We ran LAK on orthorhombic Li2BiNbO6 (Amm2) (uniaxial ε_[010] = +3%, ε_⊥ = 0) (remark: doubtful) and found that its conduction-band effective mass is 0.67 m_0.
We ran PBE on L21 ZnCo2Ge and found that its heat of formation is -0.12 eV per atom.
We ran MS2 on GeO (Pmn21) and found that its conduction-band effective mass is 0.42 m_0.
As measured, unstrained RuSi0.5Ge0.5 (alloy, P213) has a band gap of 0.2 eV (electrical transport). When Ru2GeSi (P21) (+1% biaxial strain in the (001) plane) is calculated with PBEsol (remark: doubtful: the gap is so narrow that the bands may be crossed or inverted), the calculated direct band gap is 0.264 eV.